C12H16Br2CuN4O2 (P-1): theory against experiment

Volume
- calculated, r2SCAN+rVV10: 10.05 Å³/atom
- experiment: 10.48 Å³/atom (130 K, diffraction)